{"formula": "Fr3KBr4", "sg": "Cmmm", "case": "+1.5% strain applied along the [010] axis", "xc": "DFT-r2SCAN", "electron effective mass [mₑ]": 0.36}
{"formula": "TaNb3Mo3Al", "sg": "R3", "xc": "MS2", "density of states within about 0.2 eV of the Fermi energy [states/eV per atom]": 0.611}
{"formula": "Ru5Sn2Si", "sg": "Fmmm", "case": "on the lattice of Fe5Sn2Si", "xc": "DFT-r2SCAN", "remark": "doubtful: it relaxed to a cell whose proportions differ from the given one's by over 8%", "density of states within about 0.4 eV of the Fermi energy [states/eV per atom]": 0.871}
{"formula": "Zn3PrBi2", "sg": "P-3m1", "xc": "PBEsol+SOC", "net magnetic moment μ [μB/atom]": 0.41}
{"formula": "Pd3Cu3Au2", "sg": "Cmmm", "xc": "MVS", "density of states within about 0.2 eV of the Fermi energy [states/eV per atom]": 0.364}
{"formula": "In2SbAs", "sg": "P-6m2", "case": "at 4 GPa", "xc": "DFT-PBEsol", "average volume per atom [Å³ per atom]": 23.9}
{"formula": "ordered SnSe0.5Te0.5", "sg": "Cm", "xc": "DFT-HSE06", "absorption edge at α = 10 μm⁻¹ [eV]": 1.467, "reflectance at 589 nm [%]": 52.42, "real part of the complex refractive index at 589 nm": 5.439, "k (589 nm)": 2.064, "real part of the complex refractive index at 193 nm": 0.944, "k (193 nm)": 2.122}
{"formula": "Cu2ZnGeS4", "sg": "Ama2", "expt.": "Cu2ZnGeS4 (wurtz-stannite, Pmn21): band gap = 2.02 eV (300 K, indirect, average or recommended value)", "xc": "M06", "calculated Eg [eV]": 2.29}
{"formula": "Cd2Ge2Sb3P", "sg": "C2", "xc": "PET-MAD-S 1.6 (machine-learned potential)", "average volume per atom [Å³ per atom]": 29.0}
{"formula": "Mo2S3", "sg": "P21/m", "case": "+2.25% (001) biaxial strain, out-of-plane dimension fixed", "xc": "AM05", "remark": "doubtful: the average over energy may be far from the value at the Fermi level itself, and can even change the other way", "density of states within about 0.2 eV of the Fermi energy [states/eV per atom]": 0.447}
{"formula": "Au4Ga3Bi3", "sg": "P3m1", "case": "at the lattice parameters of Au4Ga3Sb3", "xc": "revTPSS", "density of states within about 0.2 eV of the Fermi energy [states/eV per atom]": 0.368}
{"formula": "CuAg3Cd2Ge2S4Se4", "sg": "C2", "xc": "DFT-PBEsol", "average volume per atom [Å³ per atom]": 23.1}
{"formula": "Ca2ZnO3", "sg": "Immm", "xc": "DFT-PBEsol", "B0 [GPa]": 130}
{"formula": "KMnBr6", "sg": "R-3", "xc": "PET-OMat-S (machine-learned potential)", "average volume per atom [Å³ per atom]": 33.9}
{"formula": "MgScAg2", "sg": "P4/mmm", "case": "at the lattice parameters of MgYAg2", "xc": "optB88-vdW", "density of states within about 0.2 eV of the Fermi energy [states/eV per atom]": 0.654, "avg. Fermi velocity vF [10⁵ m/s]": 5.059}
{"formula": "CuPTe3", "sg": "P42/mnm", "case": "(001) biaxial strain, ε = -1.5%", "xc": "DFT-PBEsol", "average volume per atom [Å³ per atom]": 26.0}
{"formula": "Rh3Co13", "sg": "Cmm2", "case": "(010) biaxial strain, ε = -2%", "xc": "SevenNet-0 (machine-learned potential)", "strain energy [meV atom⁻¹]": 11.23, "direction-averaged in-plane stress σip (positive for tension) [GPa]": -8.383}
{"formula": "SnSiGeO6", "sg": "P1", "case": "+2.4% (010) biaxial strain, out-of-plane dimension fixed", "xc": "DFT-r2SCAN", "electron effective mass [mₑ]": 0.49}
{"formula": "Kr", "sg": "P63/mmc", "expt.": "Kr (P63/mmc): a = 4 Å (film, 26 K); Kr (fcc, Fm-3m): density = 3.07 g/cm³", "xc": "HSE06+D3", "unit-cell parameter a [Å]": 4.284, "length of lattice vector c [Å]": 6.998, "density [g cm⁻³]": 2.502, "average nearest-neighbour interatomic distance [Å]": 4.284, "shortest bond length from Kr to its first coordination sphere [Å]": 4.284, "distance from Kr to its farthest first-shell neighbor [Å]": 4.285}
{"formula": "Cs4RbAgO2Se", "sg": "P4/mmm", "xc": "SOGGA11", "electron effective mass [mₑ]": 0.79}
{"formula": "Co5Si", "sg": "Cmmm", "xc": "BEEF-vdW", "net magnetic moment μ [μB/atom]": 1.09}
{"formula": "Zr6C2N", "sg": "P-31m", "xc": "OFR2", "formation energy [eV per atom]": -0.94}
{"formula": "MgTiO3", "sg": "P4mm", "expt.": "MgTiO3 (R-3): formation enthalpy = -1570 kJ/mol (298 K, Kubaschewski's thermochemical tables)", "xc": "DFT-r2SCAN", "remark": "doubtful: it includes the strain energy of another functional's geometry", "formation energy [eV per atom]": -2.97}
{"formula": "TaNbCo4", "sg": "P-6m2", "xc": "DFT-HSE06", "net magnetic moment μ [μB/atom]": 1.53}
{"formula": "P", "sg": "I4/mmm", "xc": "LDA (VWN)", "remark": "doubtful", "avg. Fermi velocity vF [10⁵ m/s]": 12.46}
{"formula": "ZrPt4Se8Te2", "sg": "P3m1", "xc": "optPBE-vdW", "formation energy [eV per atom]": -0.51}
{"formula": "VRu2MoN4", "sg": "P-3m1", "xc": "BLYP", "calculated Eg [eV]": 0.00}
{"formula": "CsAgPdSe2", "sg": "Imm2", "case": "at the lattice parameters of CsKPdSe2", "xc": "DFT-HSE06", "average nearest-neighbour interatomic distance [Å]": 2.750, "average of the 17 shortest interatomic distances from the Ag site [Å]": 3.946}
{"formula": "In2AgAu3Sn3", "sg": "P3m1", "case": "+6.75% shear strain between [11-20] and [0001]", "xc": "DFT-r2SCAN", "remark": "doubtful", "density of states within about 0.2 eV of the Fermi energy [states/eV per atom]": 0.306}
{"formula": "C4H4TlI3N2", "sg": "P-1", "xc": "PET-MAD-S 1.6+D3(BJ) (machine-learned potential)", "shear modulus (VRH average) [GPa]": 3.94, "E_Hill [GPa]": 10.09, "Hill-averaged Poisson ratio": 0.281}
{"formula": "Y4CdAuZn2", "sg": "Pmm2", "xc": "DFT-HSE06", "calculated Eg [eV]": 0.00}
{"formula": "TiMnCoGa", "sg": "F-43m", "case": "-0.8% biaxial strain in the (001) plane", "xc": "DFT-r2SCAN", "remark": "doubtful", "density of states within about 0.2 eV of the Fermi energy [states/eV per atom]": 0.855, "avg. Fermi velocity vF [10⁵ m/s]": 2.246, "spin polarisation in the vicinity of the Fermi level [%]": -34.61, "maximum local spin moment [μB]": 3.456, "strain energy [meV atom⁻¹]": 0.604, "direction-averaged in-plane stress σip (positive for tension) [GPa]": -0.619}